With PBEsol, we obtain for Cd2Zn6S7Se (space group P3m1) (+1.6% biaxial strain in the (0001) plane) a lattice parameter a of 3.941 angstrom, a cell parameter along the c axis of 25.37 angstrom, a crystal density of 4.480 g/cm3, a mean NN distance of 2.359 angstrom, a shortest bond length from S to its first coordination sphere of 2.316 angstrom and a maximum distance from S to its first-shell neighbors of 2.502 angstrom.

Calculations on Ni$_{2}$Pd$_{2}$GeSi$_{3}$ (space group #6) (+1.5% biaxial strain in the (010) plane) with r2SCAN yield a lattice parameter a of 5.527 angstrom, a lattice parameter b of 3.334 angstrom, a cell parameter along the c axis of 6.016 angstrom, a crystal density of 7.296 g/cm3, a mean NN distance of 2.366 angstrom and a shortest bond length from Ge to its first coordination sphere of 2.418 angstrom.

Experiment gives unstrained BiI3 (P-3) a = 7.498, c = 20.676 Å (diffraction). Experiment gives unstrained BiI3 (hexagonal, R-3) a density of 5.8 g/cm³ (298 K). With PBE+D3(BJ), we obtain for bismuth triiodide (space group #147) (+1.2% biaxial strain in the (0001) plane) a lattice parameter a of 7.599 angstrom, a cell parameter along the c axis of 22.14 angstrom, a crystal density of 5.307 g/cm3, a mean NN distance of 3.093 angstrom, a shortest bond length from Bi to its first coordination sphere of 3.092 angstrom and a maximum distance from Bi to its first-shell neighbors of 3.107 angstrom.

With PBEsol, we obtain for InBP$_{2}$ (space group #115) a lattice parameter a of 3.555 angstrom, a cell parameter along the c axis of 5.544 angstrom, a crystal density of 4.444 g/cm3 and a mean NN distance of 2.166 angstrom.

With PBE+U, we obtain for InMnKF$_{6}$ (space group #74) a lattice parameter a of 7.621 angstrom, a lattice parameter b of 7.971 angstrom and a cell parameter along the c axis of 11.27 angstrom.

Calculations on a two-dimensional crystal of PbSiCSn with PBE yield a lattice parameter a of 3.128 angstrom, a lattice parameter b of 3.455 angstrom, a mean NN distance of 2.214 angstrom and a thickness between the outermost atoms of 4.780 angstrom.

Calculations on cubic KCaWNbO6 (space group F-43m) (under 2.5 GPa) with r2SCAN yield a lattice parameter a of 7.905 angstrom, a crystal density of 6.076 g/cm3, a mean NN distance of 2.127 angstrom, a shortest bond length from W to its first coordination sphere of 1.954 angstrom, a maximum distance from W to its first-shell neighbors of 1.954 angstrom and a (V − V$_{0}$)/V$_{0}$ of -1.180 %.

With r2SCAN, we obtain for TaNb2Ru9 (space group Cmmm) a lattice parameter a of 5.479 angstrom, a lattice parameter b of 16.44 angstrom, a cell parameter along the c axis of 3.878 angstrom, a crystal density of 12.14 g/cm3, a mean NN distance of 2.737 angstrom and a shortest bond length from Nb to its first coordination sphere of 2.737 angstrom.

Calculations on WTaN$_{2}$ (space group #187) with PBEsol yield a lattice parameter a of 2.887 angstrom, a cell parameter along the c axis of 5.743 angstrom, a crystal density of 15.73 g/cm3, a mean NN distance of 2.194 angstrom, a shortest bond length from N to its first coordination sphere of 2.188 angstrom and a maximum distance from N to its first-shell neighbors of 2.212 angstrom.

In the lab, unstrained Te (hexagonal-rhombohedral, P3121) shows a density of 6.24 g/cm³ (293 K). In the lab, unstrained Te (α (γSe type), P3121) shows a = 4.457, c = 5.926 Å (298 K). With PBE+D3(BJ), we obtain for trigonal tellurium (-3% uniaxial strain along [1-100]) a lattice parameter a of 4.224 angstrom, a cell parameter along the c axis of 6.022 angstrom, a crystal density of 6.701 g/cm3, a mean NN distance of 2.918 angstrom, a shortest bond length from Te to its first coordination sphere of 2.918 angstrom and a maximum distance from Te to its first-shell neighbors of 2.926 angstrom.

Calculations on InSc$_{2}$N$_{3}$ (space group #12) with PBE yield a lattice parameter a of 16.78 angstrom, a lattice parameter b of 3.253 angstrom, a cell parameter along the c axis of 5.595 angstrom, a crystal density of 5.672 g/cm3, a mean NN distance of 2.257 angstrom and a conventional-cell β of 108.9 degrees.

With PBE, we obtain for Ni$_{2}$Pd (space group #71) (+0.75% uniaxial strain along [001]) a lattice parameter a of 2.652 angstrom, a lattice parameter b of 3.548 angstrom, a cell parameter along the c axis of 7.989 angstrom, a crystal density of 9.888 g/cm3, a mean NN distance of 2.548 angstrom and a shortest bond length from Pd to its first coordination sphere of 2.600 angstrom.